Computed values

## Sr<sub>2</sub>FeCuO<sub>4</sub> in C2/m, No. 12, 2/2 superlattice
r²SCAN results
remark: not the ground state
computed bandgap: 1.0 eV

## Zr<sub>2</sub>CuRh in Cmmm, No. 65, 1/1 superlattice
r²SCAN results
computed bandgap: 0.0 eV

## LaCuAuGe<sub>2</sub> in I-4m2, No. 119
MS2 results
computed bandgap: 0.0 eV

## beta-RbCuC<sub>2</sub>
N12-SX results
computed bandgap: 2.9 eV

## PdPtSi in P63mc
LDA results
computed bandgap: 0.0 eV

## PbO in Pmn2<sub>1</sub>, No. 31
DD-r2SCANH results
computed bandgap: 2.8 eV
experiment: PbO (α, P4/nmm): band gap 1.96 eV (direct)

## ZrTiO4 in I-4m2, 1 + 1 superlattice
HSE06 results
computed bandgap: 3.8 eV
experiment: ZrTiO4 (alloy, Pbcn): band gap 3.65 eV (diffuse reflectance at room temperature)

## HgAsP in R3m, No. 160
r²SCAN results
computed bandgap: 0.3 eV

## In<sub>2</sub>NbVO<sub>8</sub> in C2/m, No. 12, 2/2 superlattice
GGA-PBEsol results
computed bandgap: 3.0 eV

## CoIr2Si2 in P-3m1
HSE06 results
computed bandgap: 0.0 eV

## ScHBr<sub>2</sub> in P6<sub>3</sub>/mmc, No. 194
vdW-DF-C09 results
computed bandgap: 2.5 eV

## Mn<sub>3</sub>Fe<sub>3</sub>Co<sub>2</sub> in Pmm2, No. 25, 1/1 superlattice
HSE12 results
computed bandgap: 0.0 eV

## Ir<sub>2</sub>GaSn in P-6m2, No. 187
vdW-DF-cx results
computed bandgap: 0.0 eV

## TaNbPd2 in Pmma, 1 + 1 superlattice
revTPSS results
computed bandgap: 0.0 eV

## K2TaNbO6 in R3m, 1 + 1 superlattice
r²SCAN results
remark: doubtful: two programs disagree under PBEsol
computed bandgap: 2.6 eV
experiment: KTa0.5Nb0.5O3 (alloy): band gap 3.6 eV

## Cu<sub>3</sub>Al in Pmmn, No. 59
r2SCAN+rVV10 results
computed bandgap: 0.0 eV

## TiSeHBr in R3m
rev-vdW-DF2 results
computed bandgap: 1.0 eV

## TiSeS in R3m, No. 160, 2/2 superlattice
HSE06 results
computed bandgap: 0.0 eV

## CoAuCuIn in P4<sub>2</sub>/mmc, No. 131
mBEEF results
remark: not the ground state; doubtful
computed bandgap: 0.0 eV

## MoNi<sub>3</sub>Cu<sub>2</sub>Pd<sub>2</sub> in Pmm2, No. 25, 1/1 superlattice
HISS results
computed bandgap: 0.0 eV

## BaCa2Zn2In2 in R-3m
r²SCAN results
computed bandgap: 0.0 eV

## 2H-SiC
GW (G0W0 from r2SCAN) results
computed bandgap: 3.3 eV
experiment: band gap 3.2 eV (2H)

## PdAl2 in Fm-3m
WC results
computed bandgap: 0.0 eV

## NbS<sub>2</sub>H, sheet, 180°-twisted bilayer, S-on-Nb stacking
HSE06+D3 results
computed bandgap: 2.7 eV

## Ni<sub>2</sub>Zn<sub>2</sub>Ge in P-3m1, No. 164
HSE12s results
computed bandgap: 0.0 eV

## FeCl<sub>2</sub>, sheet, bilayer, 180° twist, Cl on top of Cl
rev-vdW-DF2 results
computed bandgap: 0.0 eV

## Ti<sub>6</sub>HfAl in P-3m1, No. 164, 2/2 superlattice
r²SCAN results
computed bandgap: 0.0 eV

## CaMgSbH in P-6m2
CAM-B3LYP results
computed bandgap: 4.2 eV

## ZnGa<sub>2</sub>Se<sub>4</sub> in P-42m, No. 111
HSE06 results
computed bandgap: 2.2 eV
experiment: ZnGa2Se4 (phase not stated): band gap 2.2 eV (298 K, approximate value)

## ordered Sr<sub>0.5</sub>Ca<sub>0.5</sub>MgCu<sub>2</sub> in P4/mmm, No. 123, 2/2 superlattice
PBEsol+D3 results
computed bandgap: 0.0 eV

## Rh<sub>2</sub>PtAl<sub>4</sub> in R-3m, No. 166
LDA results
computed bandgap: 0.0 eV

## ordered Mg<sub>0.75</sub>Zn<sub>0.25</sub>Se in P-43m, No. 215
HSE03 results
computed bandgap: 3.0 eV